According to r2SCAN, NiP (Pbca) has a volume per atom of 12.5 Å3/atom. Experiment gives it a volume of 12.72 Å³/atom (diffraction). At the r2SCAN linear response level, Dy$_2$Mn$_3$Co$_7$ (#164) (transition: Curie) shows a linear-response mean-field estimate of the Curie point of 1962 K, a linear-response Curie–Weiss temperature Θ$_{CW}$ of 1170 K, a linear-response magnon bandwidth W of 995 meV and a linear-response spin-wave stiffness constant of 403 meV Å². At the r2SCAN+U level, La$_2$CuAlO$_6$ (#148) shows a net spin moment of 0.00 μ_B/atom. At the r2SCAN+rVV10 level, Na$_2$HgGe (#194) shows a shear elastic modulus of 23 GPa and a Young's modulus of 57 GPa. According to r2SCAN+rVV10, NiAs$_2$S$_4$ (#14) has an E$_f$ of -0.15 eV atom⁻¹. At the r2SCAN level, Ti$_2$GeO$_2$ (#62) shows an E$_f$ of -2.00 eV atom⁻¹. According to r2SCAN+U, the (10-11) surface of Ba6Ni3Sc2IrO18 (R-3m) (remark: may be polar) has a surface energy σ of 1.11 J/m^2. At the r2SCAN level, ordered Mg$_{0.5}$Zn$_{0.5}$FeGe (#129) shows a volumetric mass density of 6.30 g/cm³, an energy relative to competing phases of 40 meV per atom, a crystal binding energy relative to isolated atoms of 3.46 eV atom⁻¹ and a DOS(E$_F$) of 0.37 per eV per atom. At the r2SCAN level, Cd8O7Te (Fm-3m) shows a volume per atom of 14.8 Å3/atom. At the HSE06 level, Be$_2$IrO$_4$ (#122) shows a calculated band gap of 2.28 eV. According to r2SCAN, the (100) face of scandium orthoniobate (#109) has an ionization energy of 7.67 eV. At the r2SCAN level, La2ScAs (I4/mmm) shows an E$_f$ of -0.87 eV atom⁻¹. At the r2SCAN level, CsCr$_2$OsO$_6$ (#149) shows an anisotropy field μ0H_A (self-consistent r2SCAN) of 172.9 T, a self-consistent magnetic hardness factor κ at the r2SCAN level of 20.20, a (BH)max upper limit (r2SCAN, self-consistent) of 9 kJ/m³ and a r²SCAN-calculated μ_0M_s of 0.21 T. According to r2SCAN+rVV10, NiAlSb (#164) has a volumetric mass density of 6.31 g/cm³, an energy relative to competing phases of 31 meV per atom, a crystal binding energy relative to isolated atoms of 4.23 eV atom⁻¹ and a DOS(E$_F$) of 0.36 per eV per atom. At the r2SCAN level, Cu$_5$ScO$_4$ (#7) shows a volume per atom of 11.5 Å3/atom. According to r2SCAN+rVV10, the (001) face of Rb$_2$KI$_2$ (#129) has a work function of 1.78 eV. According to r2SCAN, Sr2YSbO6 (P21/c) has a shear elastic modulus of 78 GPa and a Young's modulus of 198 GPa. According to r2SCAN, YSi$_5$ (#10) has a net spin moment of 0.00 μ_B/atom. According to r2SCAN, Ti4MnN2 (Cmcm) has a volume per atom of 12.0 Å3/atom. At the r2SCAN level, CuHfVO$_5$ (#36) shows an E$_f$ of -2.51 eV atom⁻¹. At the r2SCAN level, Ti3P-type Nb$_3$Si (#86) shows a volume per atom of 17.0 Å3/atom. In experiments on it, the volume is 16.95 Å³/atom (diffraction). According to r2SCAN, TiTa$_2$AgZnSn$_2$Ge (#8) has a calculated band gap of 0.00 eV. At the r2SCAN+U level, ZnNi$_4$NbO$_8$ (#160) shows a volumetric mass density of 5.78 g/cm³, an energy relative to competing phases of 74 meV per atom and a DOS(E$_F$) of 0.30 per eV per atom. According to r2SCAN, TiTcO4 (P21/c) has a volumetric mass density of 5.40 g/cm³, an energy relative to competing phases of 6 meV per atom and a crystal binding energy relative to isolated atoms of 6.21 eV atom⁻¹. At the r2SCAN+U+rVV10 level, Bi$_2$CoO$_5$ (#2) shows a volume per atom of 12.9 Å3/atom. According to r2SCAN, LaNiMn$_2$N$_3$ (#19) has a net spin moment of 0.00 μ_B/atom. According to HSE06, SrCd$_2$O$_3$ (#63) has a calculated lowest direct bandgap of 2.61 eV. According to r2SCAN, the (110) surface of Ag2SeO3 (P21/c) has a surface energy σ of 0.35 J/m^2. According to r2SCAN, UNi$_2$ (#194) has a shear elastic modulus of 59 GPa and a Young's modulus of 156 GPa. According to r2SCAN, InWO (P-3) has a volume per atom of 17.6 Å3/atom. According to r2SCAN, SrCoP (#109) has a shear elastic modulus of 43 GPa and a Young's modulus of 106 GPa. At the r2SCAN level, Ba2Fe3CdAs4 (P4/nmm) shows a net spin moment of 0.00 μ_B/atom.